compound	symmetry	system	theory	remark	V/N [Å3/atom]	measured
orthorhombic ZrCuKS3	Cmcm, orthorhombic	-	LDA	-	19.8	-
cubic GaTe	F-43m, cubic	-	rev-vdW-DF2	-	35.5	GaTe (C2/m): volume 29.94 Å³/atom (diffraction)
tetragonal ordered PbSn0.5Ge0.5	P-4m2, tetragonal	-	LAK	-	38.4	-
tetragonal Mn2Sr3O5Br2	I4/mmm, tetragonal	-	PBEsol	-	16.3	-
rhombohedral SnCrO3	R3, rhombohedral	-	PBEsol	not the ground state	11.0	-
monoclinic TiSiC2	Cm, monoclinic	-	SevenNet-0 (machine-learned potential)	-	11.7	-
rhombohedral PdNi	R-3m, rhombohedral	-	MACE-MPA-0 (machine-learned potential)	-	13.3	-
trigonal TiZrHf2Se8	P-3m1, trigonal	-1.2% biaxial strain in the (0001) plane	rev-vdW-DF2	-	23.8	-
cubic NiCu3	Pm-3m, cubic	-	PBEsol	-	11.1	-
Na2OsCl3Br3	Fmm2	-	MACE-MPA-0 (machine-learned potential)	-	31.1	-
tetragonal TlTh2	I4/mcm, tetragonal	-	r2SCAN	-	31.2	-
hexagonal CuTa	P-6m2, hexagonal	-	r2SCAN	-	15.3	-